First-principles data

Within r2SCAN, tetragonal Cu₃Tl₂Ga₈Pb₂ [I4/mmm] (no spin) is found to have a volume of 20.6 Å³ per atom.

Within r2SCAN+rVV10, triclinic BiSbCl₄ [P1] is found to have a volume of 29.1 Å³ per atom.

Within PBEsol, hexagonal Ca₂PdSiC₆ [P-6m2] is found to have a volume of 13.4 Å³ per atom.

Within r2SCAN, tetragonal Pt₃Ge [I4/mcm] is found to have a volume of 15.3 Å³ per atom.

In experiments on YSe (Fm-3m), the volume is 23.76 Å³/atom (diffraction). rock-salt YSe [Fm-3m] was studied in PBEsol, where its volume equals 23.0 Å³ per atom.

cubic Cs₂BiReO₆ [Fm-3m] was studied in r2SCAN, where its volume equals 16.0 Å³ per atom.

Measurements on Ag3O (P-31m) find a volume of 15.16 Å³/atom (diffraction). Within r2SCAN, trigonal Ag₃O [P-31m] is found to have a volume of 15.3 Å³ per atom.

rhombohedral ordered Hf₀.₈Ti₀.₂N [R-3m] was studied in r2SCAN+rVV10, where its volume equals 11.1 Å³ per atom.